| formula | symmetry | case | functional | atomic volume [Å3/atom] | expt. |
|---|---|---|---|---|---|
| cobalt diarsenide | No. 58 | under uniaxial strain of +1% in the [100] direction | PET-OMAD-S (machine-learned potential) | 15.1 | unstrained CoAs2 (P21/c): volume 15.42 Å³/atom (diffraction) |
| alpha-titanium | No. 194 | under uniaxial strain of +1% in the [1$\bar{1}$00] direction | MEAM (force field) | 17.7 | unstrained Ti (P63/mmc): volume 17.64 Å³/atom (diffraction) |
| ordered Sn$_{0.5}$Si$_{0.5}$O$_{2}$ | No. 44 | at 7.5 GPa | PBE | 17.2 | - |
| Ti$_{3}$C$_{2}$Al MAX phase | - | - | PBE | 12.8 | - |
| AsNbO$_{4}$ | No. 52 | - | r2SCAN | 13.4 | - |
| WMo2N3 | P-6m2 | +1% biaxial strain in the (11-20) plane | r2SCAN | 10.2 | - |
| zirconium nitride | No. 194 | under uniaxial strain of -2% in the [1$\bar{1}$00] direction | PBE | 12.0 | unstrained ZrN (Fm-3m): volume 11.99 Å³/atom (diffraction) |
| Ni2Cu13Sb12 | C2 | - | PBE | 18.5 | - |
| CdMnTe$_{2}$ | No. 166 | - | PBE | 26.5 | - |
| Na$_{6}$SbBi | No. 187 | under uniaxial strain of -0.5% in the [1$\bar{1}$00] direction | r2SCAN | 29.8 | - |
| scandium niobate | No. 115 | - | LDA | 10.1 | - |
| silica | No. 5 | - | PET-OMat-S (machine-learned potential) | 17.5 | SiO2 (P3221): volume 12.57 Å³/atom (diffraction) |